Simulation summary

Formula & Space group & System & Method & Remark & Result & measured \\
\hline
CoSr2SbO6 & I4/mmm, tetragonal & - & r2SCAN+U & - & total magnetic moment per atom 0.00 μB per atom & - \\
Fe2Ge & Pbcm, orthorhombic & - & DFT-r2SCAN & - & density ρ 8.37 g cm⁻³; cohesive energy E_c 4.31 eV/atom & - \\
K2HfB2O6 & P-3m1, trigonal & - & DFT-HSE06 & - & computed min. direct gap 5.77 eV; computed band gap including spin-orbit coupling 5.77 eV & - \\
SrHgTeS & Cmc21 & - & vdW-DF-cx & - & total magnetic moment per atom 0.00 μB per atom & - \\
MoTi2C3 & P63/mmc, hexagonal & - & DFT-r2SCAN & - & density ρ 6.24 g cm⁻³; energy relative to competing phases -16 meV atom⁻¹; cohesive energy E_c 7.07 eV/atom; electronic DOS g(E_F) 0.03 per eV per atom & - \\
Ra2P2Se6 & R-3m, rhombohedral & - & r2SCAN+rVV10 & - & volume per atom 29.1 Å3/atom & - \\
K2PtO3 & C2/m & - & DFT-r2SCAN & - & formation energy from the elements -1.12 eV/atom & - \\
PdIn & Pm-3m & - & linear response in PBEsol & - & λ_ep 0.53 & - \\
Zn2CaN2 & P-3m1, trigonal & - & DFT-r2SCAN & without LO-TO splitting & highest-frequency Γ mode without LO–TO splitting 462 cm⁻¹ & - \\
TiZr2GeO8 & Cmm2, orthorhombic & - & r2SCAN, of the electrons alone, at long wavelengths & - & refractive index 2.254; birefringence 0.146 & - \\
TcGe & Pm-3m, cubic & - & DFT-r2SCAN & - & formation energy from the elements -0.02 eV/atom & - \\
TaCu2LiSe4 & P-42m, tetragonal & temperature: 300 & Boltzmann equation in PET-MAD, on a structure that the potential relaxed and DFT didn't & - & relative coherence contribution to the lattice thermal conductivity at room temperature (BTE, machine-learned potential) 1 %; MLIP-BTE ratio of four-phonon to total scattering for heat-conducting modes at room temperature 18 %; phonon mean free path at 50% cumulative lattice thermal conductivity at room temperature (BTE, machine-learning potential) 72.9 nm & - \\
In3Tl3TeS2 & P31m, trigonal & - & DFT-r2SCAN & - & density ρ 7.14 g cm⁻³; energy relative to competing phases 42 meV atom⁻¹; cohesive energy E_c 2.80 eV/atom & - \\
Ge2ON2 & Cmc21, orthorhombic & - & DFT-HSE06 & - & computed min. direct gap 4.65 eV & - \\
InSeCl & Pmmn & - & DFT-r2SCAN & - & average electron effective mass 0.47 mₑ & - \\
YSbF6 & Pm, monoclinic & - & DFT-HSE06 & - & computed band gap 5.39 eV & - \\
B2AsP & R3m, rhombohedral & - & an independent-particle absorption spectrum (r2SCAN, shifted to HSE06's gap) & - & high-frequency dielectric constant ε_∞ in the independent-particle approximation 8.31; Δn(ω→0) in the IPA 0.015; index of refraction n(λ → ∞) at the independent-particle level 2.88; spread in the absorption edge across light polarizations 0.05 eV; computed optical absorption edge minus bandgap 2.17 eV & - \\
LuOCl (lutetium oxychloride) & R-3m, rhombohedral & - & r2SCAN+rVV10 & - & frequency of the lowest Γ-point optical mode 88 cm⁻¹; highest zone-centre phonon wavenumber with the longitudinal-optical (LO) correction 568 cm⁻¹; lowest principal static relative permittivity 4.75 & - \\
KNaSiF6 (potassium sodium hexafluorosilicate) & F-43m, cubic & - & DFT-r2SCAN & - & volume per atom 13.8 Å3/atom & KNaSiF6 (Pnma): volume 13.94 Å³/atom (diffraction) \\
TaUFrO6 & P41, tetragonal & - & DFT-r2SCAN & - & volume per atom 17.7 Å3/atom & - \\
CdGeSiO5 & C2/c, monoclinic & - & DFT-HSE06 & - & computed min. direct gap 3.98 eV; density ρ 5.73 g cm⁻³; energy relative to competing phases 113 meV atom⁻¹ & - \\
ThPCl & P4/nmm, tetragonal & - & DFT-r2SCAN & - & volume per atom 28.6 Å3/atom & - \\
La2CaO4 & Fd-3m, cubic & - & DFT-r2SCAN & - & density ρ 4.86 g cm⁻³; energy relative to competing phases 158 meV atom⁻¹; cohesive energy E_c 6.44 eV/atom & - \\
2H-WS2 & P63/mmc & - & DFT-HSE06 & - & computed band gap 1.60 eV & band gap 1.4 eV (2H, bulk, indirect) \\